Calculated properties

HISS predicts that ZrHf5Mg3N3 in Cm, #8 has a cell volume per atom of 17 A^3/atom.

rVV10 gives Ti2SSeTe2 in P3m1, #156 (-3.6% biaxial strain in the (0001) plane) a cell volume per atom of 24 A^3/atom.

MACE-MPA-0 (machine-learned potential) predicts that NbBiCa2O6 in R-3, #148 has a cell volume per atom of 15 A^3/atom.

hybrid DFT (HSE06) gives Hg2Cu4SiGeS8 in Pm, #6 (+0.5% uniaxial strain along [100]) a cell volume per atom of 20 A^3/atom.

Experiment gives InTe (Fm-3m) a volume of 29.22 Å³/atom (diffraction). rev-vdW-DF2 gives InTe in Fmm2, #42 a cell volume per atom of 37 A^3/atom.

DFT (r2SCAN) gives Hg3SeTe2 in Imm2, #44 a cell volume per atom of 33 A^3/atom.

rVV10 gives Sn2S3Te in Pm a cell volume per atom of 27 A^3/atom.

DFT-PBEsol gives AlMnW in I4mm, #107 a cell volume per atom of 13 A^3/atom.